## AlGaAs2 (Pmc2_1)
PET-MAD-S 1.6+D3(BJ) (machine-learned potential) results
E − E(Cm ordering): 0.526 meV/atom

## Pb3ZrTi2O9 (Pmm2), (100) biaxial strain, ε = +2%
GGA-PBEsol results
E_strained − E_unstrained: 4.930 meV/atom
⟨σ_∥⟩ (tension positive): 3.092 GPa

## cubic SrZrO3 (Pm-3m)
MACE-MPA-0 (machine-learned potential) results
mean atomic volume: 14.8 A^3/atom
measured: SrZrO3 (Pnma): volume = 13.79 Å³/atom (diffraction)

## Ti2CN (R-3m), +3% [1-100] uniaxial strain
GGA-PBE results
average lateral strain: -0.598 %

## Mg14ZnIn (Amm2)
WC results
electronic DOS in a window of about ±0.4 eV centered on the Fermi energy: 0.378 states/eV per atom

## ZrNb4C2N3 (R3m), (0001) biaxial strain, ε = +1.6%
GGA-PBEsol results
strain along the (0001) plane normal: -1.517 %

## Ca2AuAlO4 (P4/mmm)
MACE-MPA-0 (machine-learned potential) results
G_VRH: 47.84 GPa
VRH Young's modulus: 126.2 GPa
elastic tensor component C11: 223.7 GPa
elastic tensor component C12: 169.0 GPa
elastic tensor component C13: 36.51 GPa
elastic tensor component C33: 172.6 GPa

## Ag2CO3 (C2/m), pressure: 2.5 GPa
HSE06@PBE results
calculated smallest direct gap: 1.951 eV

## orthorhombic Ca2Si (Pnma)
PBE+D3(BJ) results
mean atomic volume: 27.0 A^3/atom

## K2ClBr (R-3m)
PET-OMat-S (machine-learned potential) results
mean atomic volume: 35.1 A^3/atom

## Ru2FeNi (C2/m), (001) biaxial strain, ε = -1.2%
GGA-PBEsol results
electronic DOS in a window of about ±0.2 eV centered on the Fermi energy: 1.149 states/eV per atom
average electron speed at the Fermi level: 3.498 10⁵ m/s
spin polarization P close to the Fermi level: -1.37 %
maximum spin magnetic moment on a single atom: 1.968 Bohr magnetons
E_strained − E_unstrained: 5.069 meV/atom
⟨σ_∥⟩ (tension positive): -5.598 GPa

## Hf2SSe3, freestanding sheet
GGA-PBE results
CBM depth below vacuum: 5.04 eV

## La2FeSnO6 (Fm-3m), pressure: 10 GPa
r²SCAN results
electronic DOS in a window of about ±0.2 eV centered on the Fermi energy: 0.594 states/eV per atom
spin polarization P close to the Fermi level: -91.27 %
maximum spin magnetic moment on a single atom: 3.506 Bohr magnetons

## TiSiC2 (P3m1), -2% biaxial strain in the (0001) plane
r²SCAN results
E_strained − E_unstrained: 11.05 meV/atom
⟨σ_∥⟩ (tension positive): -7.375 GPa

## Li2NbBiO6 (R3), (0001) biaxial strain, ε = -1.5%
GGA-PBEsol results
mean atomic volume: 11.5 A^3/atom

## 2H-AgInO2
GGA-PBEsol results
mean atomic volume: 14.7 A^3/atom
measured: AgInO2 (R-3m): volume = 14.63 Å³/atom (diffraction)